Calculated properties

formula & symmetry & method & PBEsol volume at 300 K including vibrational effects [A^3/atom] & observed \\
\hline
Ir3Ge7-type Mo3Sb7 & - & PBEsol, at 300 K with vibrations & 21.88 & - \\
Th5SiSb3 & P63/mcm & PBEsol, at 300 K with vibrations & 27.48 & - \\
YbAg5 & P63mc & PBEsol, at 300 K with vibrations & 19.30 & - \\
BeAlB & F-43m & PBEsol, at 300 K with vibrations & 10.23 & - \\
CuPt-ordered In2SbAs & - & PBEsol, at 300 K with vibrations & 31.55 & - \\
Al2Si5P3 & I-4m2 & PBEsol, at 300 K with vibrations & 19.93 & - \\
Ca3Pd2Zn4Ga5 & Immm & PBEsol, at 300 K with vibrations & 18.14 & - \\
Ti4C3N & Pm-3m & PBEsol, at 300 K with vibrations & 9.83 & - \\
Zr5Pb3As & P63/mcm & PBEsol, at 300 K with vibrations & 21.79 & - \\
BaNb2O6 & P-3 & PBEsol, at 300 K with vibrations & 15.48 & BaNb2O6 (P21/c): volume = 13.86 Å³/atom (diffraction) \\
Mg2Ir5BeB2 & P4/mbm & PBEsol, at 300 K with vibrations & 12.21 & - \\
Zr5Si3B & P63/mcm & PBEsol, at 300 K with vibrations & 17.18 & - \\
B2 HoHg & - & PBEsol, at 300 K with vibrations & 24.38 & volume = 24.51 Å³/atom (diffraction) \\
CuHf2S4 & Fd-3m & PBEsol, at 300 K with vibrations & 19.23 & - \\
half-Heusler DyPdBi & - & PBEsol, at 300 K with vibrations & 24.35 & - \\
Nd3Gd(BO3)4 & Pm & PBEsol, at 300 K with vibrations & 11.57 & - \\